tetragonal Mn7Pd9 (I4/mmm), pressure: 6 GPa
functional: PBEsol
remark: not the ground state
volume: 13.9 Å³ per atom

trigonal In5Ga3Se8 (P3m1), +2% strain applied along the [11-20] axis
functional: MACE-MPA-0+D3(BJ) (machine-learned potential)
volume: 28.5 Å³ per atom

orthorhombic NbW3Mo (Fmm2), pressure: 6 GPa
functional: r²SCAN
volume: 15.9 Å³ per atom

monoclinic C4H7I2NSe2 (Cc)
functional: HSE06
volume: 18.3 Å³ per atom

orthorhombic LaPS (Pnma), +1.5% strain applied along the [100] axis
functional: r²SCAN
volume: 23.5 Å³ per atom

orthorhombic AlAs (aluminium arsenide) (Cmcm)
functional: LDA
remark: doubtful
volume: 17.7 Å³ per atom
experiment: AlAs (F-43m): volume = 22.67 Å³/atom (diffraction)

wolframite-type nickel(II) molybdate (P2/c), +1.6% strain applied along the [010] axis
functional: HSE06
volume: 10.7 Å³ per atom

tetragonal CdSc2O4 (P-42m)
functional: TM
volume: 16.6 Å³ per atom

monoclinic AgNCO (P2_1/m), pressure: 1.5 GPa
functional: HSE06+D3
volume: 14.6 Å³ per atom
experiment: AgNCO (P21/m) at ambient pressure: volume = 14.89 Å³/atom (diffraction)

monoclinic LaYbH2O4 (Pm), biaxial ε_∥ = -0.8%, (100) plane
functional: HSE06
volume: 11.6 Å³ per atom

hexagonal ZnS (zinc monosulfide) (P6_3mc), +2.4% strain applied along the [11-20] axis
functional: PET-OMAD-S (machine-learned potential)
volume: 19.4 Å³ per atom
experiment: unstrained ZnS (16-layer polytype, P63mc): volume = 19.78 Å³/atom (diffraction)

tetragonal Sc6Ru4FeCo (P4/mmm)
functional: CHGNet 0.3.0 (machine-learned potential)
volume: 16.2 Å³ per atom

triclinic C7H16F3NO3S (P-1), pressure: 2 GPa
functional: PET-OMAD-S+D3(BJ) (machine-learned potential)
volume: 8.2 Å³ per atom
experiment: C7H16F3NO3S (P-1) at ambient pressure: volume = 10.01 Å³/atom (173 K, diffraction)

tetragonal GeSiC (I-4m2), biaxial ε_∥ = -1.5%, (001) plane
functional: MACE-MPA-0 (machine-learned potential)
remark: doubtful: it relaxed to a cell whose proportions differ from the given one's by over 8%
volume: 13.8 Å³ per atom

orthorhombic Pb4Sn3S7 (Imm2), -4.5% strain applied along the [100] axis
functional: PBEsol
volume: 24.4 Å³ per atom

rhombohedral YSc3O6 (R-3)
functional: HSE12s
volume: 13.1 Å³ per atom

orthorhombic Nd2Co2Al (Immm), pressure: 20 GPa
functional: PBEsol
volume: 15.1 Å³ per atom

monoclinic TiVRh (P2/c), pressure: 10 GPa
functional: r²SCAN
volume: 13.7 Å³ per atom

monoclinic GeIBr2 (C2/m), pressure: 3 GPa
functional: PET-OMAD-S+D3(BJ) (machine-learned potential)
volume: 28.7 Å³ per atom

tetragonal CrCu5 (P4/mmm)
functional: MACE-MPA-0 (machine-learned potential)
remark: not the ground state
volume: 12.0 Å³ per atom

tetragonal Co3Ni (I4/mmm)
functional: PBEsol
volume: 10.5 Å³ per atom

rhombohedral CsBiSSe (R3m)
functional: r²SCAN
volume: 32.5 Å³ per atom

rhombohedral Pt4GeTe5 (R-3m), biaxial ε_∥ = -2.4%, (11-20) plane
functional: r²SCAN
volume: 21.5 Å³ per atom

trigonal InAlPAs (P3m1)
functional: r²SCAN
volume: 24.2 Å³ per atom

orthorhombic GaAlB2As4 (Ima2)
functional: PET-OMat-S (machine-learned potential)
volume: 18.7 Å³ per atom

rhombohedral BiVCl6 (R-3), -2% strain applied along the [0001] axis
functional: LDA
volume: 22.0 Å³ per atom

hexagonal HfZrSiP (P-6m2)
functional: PBEsol
volume: 18.4 Å³ per atom

tetragonal W8Pt (I4/mmm), pressure: 8 GPa
functional: r²SCAN
volume: 15.6 Å³ per atom

tetragonal Ru2CoPt4Ti (P4/mmm)
functional: HSE06
remark: not the ground state; doubtful
volume: 14.5 Å³ per atom

trigonal CV2 (P-3m1)
functional: LDA
volume: 10.3 Å³ per atom
experiment: CV2 (Pbcn): volume = 10.99 Å³/atom (diffraction)

SnGe2Si2 (Imm2)
functional: r²SCAN
volume: 23.8 Å³ per atom

tetragonal CaCrRh2 (P4/mmm), pressure: 12 GPa
functional: PBEsol
volume: 14.6 Å³ per atom